Within GGA-PBEsol, ordered InPSTe<sub>2.5</sub>Se<sub>0.5</sub> [P1] is found to have a mean atomic volume of 30 Å³ per atom.

Within PET-OMat-S (machine-learned potential), Zr<sub>2</sub>Rh<sub>2</sub>BiSb [P-4m2] is found to have a mean atomic volume of 22 Å³ per atom.

Within r²SCAN, CaAgP [P6<sub>3</sub>/mmc] is found to have a mean atomic volume of 21 Å³ per atom. When CaAgP (P-62m) is measured, the volume is 19.93 Å³/atom (diffraction).

Within r²SCAN, Al<sub>3</sub>PSb<sub>2</sub> [I-4m2] ((001) biaxial strain, ε = -1.5%) is found to have a mean atomic volume of 26 Å³ per atom.